Simulation summary

According to HSE, Cu₂NiSi in I4̄m2 has a calculated VBM–CBM gap of 0.00 eV.
According to DD-RSH-CAM, CdZnSrF₆ in P312 has a calculated VBM–CBM gap of 10.82 eV.
At the HSEsol level, AlIn₂Zr₃ in P4/mmm shows a calculated VBM–CBM gap of 0.00 eV.
At the LAK level, ZrCu2Si2 in I4/mmm shows a calculated VBM–CBM gap of 0.00 eV.
At the DFT-LDA level, Zn₂SnCdTe₄ in I4̄ (+1.5% strain along [001], no Poisson relaxation) shows a calculated VBM–CBM gap of 0.25 eV.
At the HSE level, Cu₃Au₄ in I4/mmm shows a calculated VBM–CBM gap of 0.00 eV.
When unstrained GaS (beta polytype, hexagonal, P63/mmc) is measured, the band gap is 2.59 eV (77 K). According to rSCAN, β-gallium(II) sulfide in P6₃/mmc (under uniaxial strain of +2% in the [112̄0] direction) has a calculated VBM–CBM gap of 1.73 eV.
At the HSE level, ZnTi₂Sb₃ in P4̄m2 shows a calculated VBM–CBM gap of 0.00 eV.
At the HSE level, SnCd₄Se₅ in I4/mmm (under uniaxial strain of -1% in the [110] direction) shows a calculated VBM–CBM gap of 0.00 eV.
According to evGW0@r²SCAN, Zn₃HgMg₂Se₆ in P3m1 has a calculated VBM–CBM gap of 1.53 eV.
According to WC, SrMgZnAl2 in I-4m2 (on the lattice of SrMgZnGa2) has a calculated VBM–CBM gap of 0.00 eV.
At the r²SCAN+rVV10 level, Ge₂S₂SeTe in P3m1 (at the lattice parameters of Sn₂S₂SeTe) shows a calculated VBM–CBM gap of 0.00 eV.
At the HSE level, Zn₂PSe₄ in I4̄2m shows a calculated VBM–CBM gap of 0.00 eV.
At the HISS+SOC level, NiCuBa₂Ge₆ in Amm2 (at p = 8 GPa) shows a calculated VBM–CBM gap of 0.00 eV.
At the r²SCAN level, Zn₄SSeTe₂ in Amm2 shows a calculated VBM–CBM gap of 1.39 eV.
According to HSE, cubic cesium hafnium bromide has a calculated VBM–CBM gap of 4.50 eV.